Simulation summary

Li2CuAlAs2 (R3m, rhombohedral)
functional: DFT (PBEsol)
average volume per atom: 16.6 Å³/atom

V2Ag9Al3 (P-3m1, trigonal)
functional: DFT (PBE)
average volume per atom: 18.8 Å³/atom

Ge2Si3C3Sn2 (R3m, rhombohedral), biaxial ε∥ = +1%, (0001) plane
functional: DFT (PBEsol)
average volume per atom: 16.9 Å³/atom

TiTaRu2 (Fm-3m)
functional: revPBE
average volume per atom: 15.5 Å³/atom

InGa2As3 (Imm2)
functional: DFT (r2SCAN)
average volume per atom: 24.6 Å³/atom

ordered Pd2Ge0.5Si0.5 (P-6, hexagonal), biaxial ε∥ = -1.5%, (0001) plane
functional: PET-OMAD-S (machine-learned potential)
average volume per atom: 14.2 Å³/atom

half-Heusler HfNiSi, biaxial ε∥ = -3%, (001) plane
functional: DFT (PBEsol)
average volume per atom: 15.0 Å³/atom

K3Sb (P63/mmc, hexagonal), P = 2 GPa
functional: PET-OMAD-S (machine-learned potential)
average volume per atom: 36.7 Å³/atom
experiment: K3Sb (P63/mmc) at ambient pressure: volume = 42.02 Å³/atom (diffraction)

Pb3ZrTi2O9 (Pmm2), +0.75% uniaxial strain along [100]
functional: MACE-MPA-0 (machine-learned potential)
remark: doubtful: it relaxed to a cell whose proportions differ from the given one's by over 8%
average volume per atom: 14.8 Å³/atom

diamond cubic Sn
functional: DFT (PBEsol)
average volume per atom: 34.9 Å³/atom
experiment: volume = 34.19 Å³/atom (diffraction)

InGaAlAs3 (P3m1)
functional: GFN1-xTB (tight binding)
average volume per atom: 23.8 Å³/atom

Fe7W (Im-3m, cubic)
functional: DFT (PBEsol)
average volume per atom: 11.6 Å³/atom

YGaAlN3 (Imm2, orthorhombic), P = 4 GPa
functional: DFT (PBEsol)
average volume per atom: 10.7 Å³/atom

Li2P3 (C2/m)
functional: SevenNet-l3i5 (machine-learned potential)
average volume per atom: 19.0 Å³/atom

Lu2O2S (P-3m1, trigonal)
functional: DFT (PBE)
average volume per atom: 15.4 Å³/atom

SnWO5 (I4mm, tetragonal)
functional: DFT (PBE)
average volume per atom: 19.1 Å³/atom